Calculated properties

| Compound | Symmetry | System | Theory | Remark | Result | experimental value |
|---|---|---|---|---|---|---|
| tetragonal Ir2CdAl | No. 123 | - | DFT (r2SCAN) | - | E_f -0.44 eV/atom | - |
| monoclinic AgGaTe2O8 | No. 12 | - | DFT (PBEsol) | - | bulk modulus 36 GPa | - |
| rhombohedral Na2SiSO6 | No. 146 | - | DFT (r2SCAN) | doubtful | hole conductivity effective mass (directional harmonic mean) 7.119 m_e | - |
| delafossite AgInO2 | - | under uniaxial strain of +2.4% in the [1-100] direction | DFT (PBEsol) | without LO-TO splitting | ω_max(Γ) 596 cm⁻¹ | unstrained AgInO2 (3-layer polytype, R-3m): highest zone-centre phonon 614 cm⁻¹ (powder, Raman) |
| cubic TiNi2 | No. 227 | under uniaxial strain of +1.6% in the [001] direction | DFT (r2SCAN) | - | lowest ω_opt(Γ) (< 0 if imaginary) -32.28 cm⁻¹ | - |
| orthorhombic perovskite KNbO3 | - | (010) in-plane biaxial strain of +1.6% | PET-OMat-S+D3(BJ) (machine-learned potential) | - | mean atomic volume 13.7 A^3/atom | unstrained KNbO3 (Amm2): volume 12.94 Å³/atom (diffraction) |
| In2Ga2S3Se | R3m | +2% biaxial strain in the (0001) plane | r2SCAN+D3(BJ)+SOC | - | theoretical band gap 0.90 eV | - |
| tetragonal MnFeZn4 | No. 123 | under uniaxial strain of +0.8% in the [100] direction | DFT (LDA) | - | N(E) within ~0.2 eV of E_F 0.569 states/eV per atom; degree of spin polarisation around E_F -24.56 %; largest single-site spin moment (m_max) 2.774 μ_B | - |
| rhombohedral GaS | No. 166 | sheared by +1.12% between the [1-100] and [0001] axes | HSE06+D3(BJ) | - | theoretical minimum direct band gap 2.620 eV | GaS (3-layer polytype, R-3m): band gap 2.55 eV (film, room-temperature photoluminescence) |
| Ca2PF | Pmmn | +1% biaxial strain in the (001) plane | DFT (PBEsol) | without LO-TO splitting | ω_max(Γ) 333 cm⁻¹ | - |
| Li3Ti3Ir3SnSi2 | Imm2 | - | DFT (r2SCAN) | - | ε(0) 29.6 | - |
| HfNb3PtIn | P1 | - | r2SCAN+SOC | doubtful: it includes the strain energy of another functional's geometry | E_f -0.30 eV/atom | - |
| trigonal In4N2PSb | No. 156 | - | DFT (LDA) | - | lowest ω_opt(Γ) (< 0 if imaginary) 24.86 cm⁻¹ | - |
| ZrTa5Pt2 | P-4m2 | - | hybrid DFT (HSE06) | - | N(E) within ~0.2 eV of E_F 0.517 states/eV per atom | - |
| D022 NbPd3 | I4/mmm | - | OFR2 | - | mean atomic volume 15.0 A^3/atom | volume 15.01 Å³/atom (diffraction) |
| monoclinic BaSr2CaTe4 | No. 10 | (100) in-plane biaxial strain of -0.5% | DFT (PBEsol) | - | mean atomic volume 36.2 A^3/atom | - |
| tetragonal BaSb2O6 | No. 123 | - | TM | - | N(E) within ~0.2 eV of E_F 0.224 states/eV per atom | - |
| HfSe3 | P21/m | - | HSE06+D3(BJ) | - | theoretical minimum direct band gap 1.015 eV | - |
| orthorhombic Ru4Al3Ge | No. 47 | - | PET-OMat-S (machine-learned potential) | - | bulk modulus 201 GPa | - |
| monoclinic Fr2K3Cl5 | No. 12 | - | hybrid DFT (HSE06) | - | lowest ω_opt(Γ) (< 0 if imaginary) 28.92 cm⁻¹ | - |
| orthorhombic Hf4NiZn | No. 65 | - | PBEsol+DMFT | - | long-time d-shell moment in the paramagnet (maximum over sites) 0.083 μ_B; largest instantaneous d-shell magnetic moment 1.027 μ_B; quasiparticle mass enhancement 1.057 | - |
| cubic K2HfTeO6 | No. 225 | under uniaxial strain of +1.2% in the [001] direction | DFT (r2SCAN) | - | ε(0) 16.7 | - |
| cubic Cs2SrCdCl6 | No. 225 | (110) in-plane biaxial strain of +1.6% | DFT (r2SCAN) | - | energy relative to the unstrained structure 2.288 meV atom⁻¹; mean in-plane stress σ_∥ (positive = tensile) 0.687 GPa | - |
| orthorhombic TiZr2Ag | No. 65 | - | DFT (PBEsol) | - | mean atomic volume 19.4 A^3/atom | - |
| rhombohedral Cd3Zn4Se7 | No. 160 | - | AK13 | - | m_e* 0.19 m_e | - |
| Co5Ni | P4/mmm | - | DFT (LDA) | - | total magnetic moment per atom 1.43 Bohr magnetons per atom | - |
| TaW3C2N2 | P3m1 | - | DFT (LDA) | doubtful: it includes the strain energy of another functional's geometry | E_f -0.61 eV/atom | - |
| rhombohedral HgCd4SeTe4 | No. 160 | (0001) in-plane biaxial strain of -0.75% | Stillinger-Weber (force field) | - | energy relative to the unstrained structure 0.944 meV atom⁻¹; mean in-plane stress σ_∥ (positive = tensile) -0.631 GPa | - |
| tetragonal TaSb2 | No. 139 | lattice parameters set to HfSb2 values | DFT (r2SCAN) | - | ρλ along the c-axis 10.35 10⁻¹⁶ Ω m² | - |
| tetragonal ScMo2Si2 | No. 127 | - | DFT (LDA) | - | N(E) within ~0.2 eV of E_F 0.737 states/eV per atom | - |
| MgHg2Pb2S5 | Imm2 | - | DFT (r2SCAN) | - | lowest ω_opt(Γ) (< 0 if imaginary) -48.08 cm⁻¹ | - |
| tetragonal Ag2ZnGeTe4 | No. 82 | - | DFT (LDA) | - | mean atomic volume 29.1 A^3/atom | - |